{"compound": "orthorhombic chromium monoboride", "experiment": "a = 2.967, b = 7.868, c = 2.931 Å (Guinier-Hägg X-ray diffraction, on the paper's own axes)", "method": "HSE06+D3", "lattice constant a [Å]": 2.864, "lattice constant b [Å]": 7.771, "lattice constant c [Å]": 2.900}
{"compound": "wurtzite beryllium oxide", "space_group": "P6₃mc, #186", "experiment": "a = 2.698, c = 4.38 Å (wurtzite, 298 K)", "method": "rVV10", "lattice constant a [Å]": 2.720, "lattice constant c [Å]": 4.421}
{"compound": "Re₃B", "space_group": "Cmcm, #63", "experiment": "a = 2.89, b = 9.313, c = 7.258 Å (diffraction, on the paper's own axes)", "method": "r²SCANh", "lattice constant a [Å]": 2.890, "lattice constant b [Å]": 9.281, "lattice constant c [Å]": 7.285}
{"compound": "perovskite barium zirconium sulfide", "space_group": "Pnma, #62", "experiment": "a = 7.056, b = 9.962, c = 6.996 Å (distorted perovskite (GdFeO3 type), single crystal, 100 K, Pnma setting, single-crystal X-ray diffraction, on the paper's own axes)", "method": "vdW-DF2", "lattice constant a [Å]": 7.285, "lattice constant b [Å]": 10.221, "lattice constant c [Å]": 7.180}
{"compound": "Gd₄GaSbS₉", "space_group": "Aea2, #41", "experiment": "a = 13.573, b = 13.896, c = 14.098 Å (293 K, diffraction, on the paper's own axes)", "method": "BLYP", "lattice constant a [Å]": 13.885, "lattice constant b [Å]": 14.408, "lattice constant c [Å]": 14.707}
{"compound": "chromic sulfate", "space_group": "R3̄, #148", "experiment": "a = 8.132, c = 21.943 Å (hexagonal)", "method": "PBE0", "lattice constant a [Å]": 8.189, "lattice constant c [Å]": 22.047}
{"compound": "C54-titanium disilicide", "experiment": "a = 4.8, b = 8.268, c = 8.552 Å (diffraction, on the paper's own axes)", "method": "HSE06", "lattice constant a [Å]": 4.811, "lattice constant b [Å]": 8.216, "lattice constant c [Å]": 8.420}
{"compound": "CuV2S4", "space_group": "Fd-3m", "experiment": "a = 9.824 Å (spinel)", "method": "r²SCAN+D3", "lattice constant a [Å]": 9.798}
{"compound": "Ga4SnSe7", "space_group": "Pc", "experiment": "a = 7.577, b = 6.666, c = 13.023 Å (293 K, X-ray diffraction, on the paper's own axes)", "method": "r2SCAN", "lattice constant a [Å]": 7.645, "lattice constant b [Å]": 6.742, "lattice constant c [Å]": 13.155, "cell angle β [degrees]": 106.49}
{"compound": "BaYb2CuO5", "space_group": "Pnma", "experiment": "a = 12.065, b = 5.615, c = 7.057 Å (diffraction, on the paper's own axes)", "method": "r²SCAN+D4", "lattice constant a [Å]": 11.998, "lattice constant b [Å]": 5.584, "lattice constant c [Å]": 7.058}
{"compound": "Be2SiO4", "space_group": "R-3", "experiment": "a = 12.472, c = 8.253 Å", "method": "PBE", "lattice constant a [Å]": 12.591, "lattice constant c [Å]": 8.324}
{"compound": "cubic SrTiO3", "space_group": "Pm-3m", "experiment": "a = 3.9 Å (cubic perovskite, ceramic, 298 K, powder XRD)", "method": "r2SCAN", "lattice constant a [Å]": 3.910}
{"compound": "zinc cobaltite", "space_group": "Fd3̄m, #227", "experiment": "a = 8.047 Å (spinel)", "method": "revPBE+D3", "lattice constant a [Å]": 8.112}
{"compound": "rutile magnesium fluoride", "experiment": "a = 4.621, c = 3.05 Å (sellaite, rutile type, 291 K, X-ray diffraction)", "method": "vdW-DF2", "lattice constant a [Å]": 4.709, "lattice constant c [Å]": 3.102}
{"compound": "bismuth thiophosphate", "space_group": "Ibca, #73", "experiment": "a = 10.601, b = 11.112, c = 19.661 Å (diffraction, on the paper's own axes)", "method": "HSE06+D3", "lattice constant a [Å]": 10.832, "lattice constant b [Å]": 10.465, "lattice constant c [Å]": 19.203}
{"compound": "monoclinic copper(II) fluoride", "experiment": "a = 3.302, b = 4.56, c = 5.352 Å (295 K, powder X-ray diffraction, on the paper's own axes)", "method": "B3LYP", "lattice constant a [Å]": 3.416, "lattice constant b [Å]": 4.600, "lattice constant c [Å]": 5.357, "cell angle β [degrees]": 119.91}